Within DFT-HSE06, the Ca₈Mg₂In(1 0 0) surface (Imm2, No. 44) (8.2 Å thick) is found to have a work function of 3.01 eV.
Hf₆CuZn₅ (Immm, No. 71) was studied in DFT-HSE06 (remark: doubtful: it includes the strain energy of another functional's geometry), where its energy of formation equals -0.16 eV/atom.
Within r²SCAN+rVV10, a Sn-on-Si substitution (SnSi) (site 3 of 3) in Y₂Ir₃GaSi₄ (C222, No. 21) (1-in-12 replacement) is found to have a density of states within about 0.4 eV of the Fermi level of 0.426 states/eV per atom.
Within PBEsol+SOC, the Ti₆Ga₂C(1 1 1) surface (Fm3̄m, No. 225) (4.7 Å thick) is found to have a surface energy of 2.04 J/m2.
A nanosheet of Re₂SSeTe₂ (P1̄, No. 2) (1-layer-thick film) was studied in HSE06+D3(BJ) (remark: doubtful), where its mean electron mass equals 3.18 m_e.
Li₂Cu₆ZrTiTe₈ (F4̄3m, No. 216) was studied in WC, where its hole mass (harmonic mean over directions) equals 0.419 m_e and its highest zone-centre vibration of the computed cell equals 381.0 cm⁻¹.
Ag₂GeS₃ (Cc, No. 9) was studied in DFT-HSE06, where its theoretical band gap equals 1.57 eV. As measured, Ag2GeS3 (Cmc21) has a band gap of 1.98 eV (optical absorption edge).
Within DFT-HSE06, a neutral C interstitial (Cᵢ) in Ti₄Rh₃ (R3̄, No. 148) (28 atoms/cell) is found to have a density of states within about 0.4 eV of the Fermi level of 0.647 states/eV per atom.
the HfTi₂MoN₄(112̄0) surface (P3̄m1, No. 164) (7.3 Å thick) was studied in DFT-HSE06, where its density of states within about 0.2 eV of the Fermi level equals 0.346 states/eV per atom.
Mn2CoNi9 (P4/mmm) was studied in r²SCAN+rVV10, where its density of states within about 0.4 eV of the Fermi level equals 0.725 states/eV per atom, its spin polarisation near the Fermi level equals -56.46 % and its largest spin moment on one atom equals 3.642 μB.
Within mBJ, a Zn-on-Li substitution (ZnLi) (site 2 of 2) in Li₃AlGa₂O₆ (C2/m, No. 12) (1-in-12 replacement) is found to have a theoretical widest gap near the Fermi level of 5.654 eV and a theoretical gap between filled and empty levels of 0.000 eV.
Within DFT-HSE06, RbTl₄AgO₂S (P4/mmm, No. 123) is found to have a density of states within about 0.4 eV of the Fermi level of 0.098 states/eV per atom.
Within DFT-HSE06, a neutral Sc-on-Y antisite (ScY) in Y₂Sc₂BBr₅ (C2/m, No. 12) (30-atom simulation cell, with respect to the elemental phases) (remark: doubtful: it includes the strain energy of another functional's geometry) is found to have a defect formation energy of 0.25 eV.
Bi substituting for Te in Ga2S2Te (I41md) (1 in 8) was studied in DFT-PBEsol, where its theoretical gap between filled and empty levels equals 0.521 eV.
Within DFT-PBEsol, an Au-on-Ni substitution (Au_{Ni}) in Ni₂VPO₇ (Cm, No. 8) (1-in-6 replacement) (remark: doubtful: two programs disagree under PBEsol) is found to have a net spin moment of the cell of 11 μB.
Within BEEF-vdW, the Ti₅WZn₂(1 0 0) surface (I4/mmm, No. 139) (6.8 Å thick) is found to have a work function of 4.39 eV.
Within DFT-HSE06, KB₃S₅ (P1, No. 1) is found to have a theoretical widest gap near the Fermi level of 3.623 eV and a theoretical gap between filled and empty levels of 3.623 eV.
Within PET-OMat-S (machine-learned potential), a neutral vacancy on the Rh sublattice (VRh) (next to 3 Cu and 9 Rh) in Rh₃Cu (P6̄m2, No. 187) (36-site supercell, μ_Cu at the Cu-rich limit) is found to have a defect formation energy of 1.64 eV.
A Rb-on-Ba substitution (RbBa) in Ba₂ZrFeO₆ (Fm3̄m, No. 225) (1-in-6 replacement) was studied in DFT-r2SCAN (remark: doubtful: the cells may be in different spin or electronic states, so their differences needn't come from the stated change), where its density of states within about 0.4 eV of the Fermi level equals 0.256 states/eV per atom, its spin polarisation near the Fermi level equals -87.71 %, its net spin moment of the cell equals 7 μB and its largest spin moment on one atom equals 2.008 μB.
Within DFT-r2SCAN, a neutral Cu vacancy (6-fold site) in LaNiCu2 (R3m) (32-atom cell) is found to have a density of states within about 0.4 eV of the Fermi level of 0.583 states/eV per atom.
Within DFT-HSE06, a Ti-on-Sc substitution (TiSc) in YSc₂InN (P2/m, No. 10) (1-in-12 replacement) is found to have a density of states within about 0.4 eV of the Fermi level of 0.430 states/eV per atom.
Within DFT-HSE06, T′-La2CuO4 (I4/mmm) is found to have a density of states within about 0.4 eV of the Fermi level of 0.094 states/eV per atom.
Ca substituting for Ba (14-fold site) in Ba5SnGe2 (Fmmm) (1 in 20) was studied in DFT-r2SCAN, where its substitution energy equals 0.02 eV.
La₆Sn₃N₂ (I4/mmm, No. 139) was studied in SevenNet-0 (machine-learned potential), where its energy of formation equals -1.04 eV/atom.
Within DFT-r2SCAN, the Mn₃Ga₄(0001) surface (R3̄m, No. 166) (13.0 Å thick) is found to have a work function of 4.57 eV.
Within r²SCAN+rVV10, Ba₂SrAg (Pnma, No. 62) is found to have a density of states within about 0.4 eV of the Fermi level of 1.153 states/eV per atom.
Ti₃Fe₂Ga (P4/mmm, No. 123) was studied in DFT (LDA) (remark: doubtful: it includes the strain energy of another functional's geometry), where its energy of formation equals -0.50 eV/atom.
Within PBEsol+SOC, the Mn₃Co₂(0 0 1) surface (C2/c, No. 15) (5.8 Å thick) (remark: doubtful) is found to have a net moment of 1.39 μB/atom.
Within r²SCAN+rVV10, a neutral O interstitial in Mn3WO6 (R-3) (40-atom cell) (remark: not the ground state) is found to have a net spin moment of the cell of 58 μB and a largest spin moment on one atom of 4.335 μB.
MgLi2SiSe4 (I-42m) was studied in DFT-PBEsol (remark: doubtful), where its mean electron mass equals 0.23 m_e.
The (110) surface of La4Pd2Sn5 (C2/m) (8.6 Å film) was studied in DFT-HSE06, where its theoretical band gap equals 0.00 eV.
Within DFT-PBEsol, the CoPt₂Cu₄(0 1 0) surface (Immm, No. 71) (3.6 Å thick) is found to have a net moment of 0.35 μB/atom.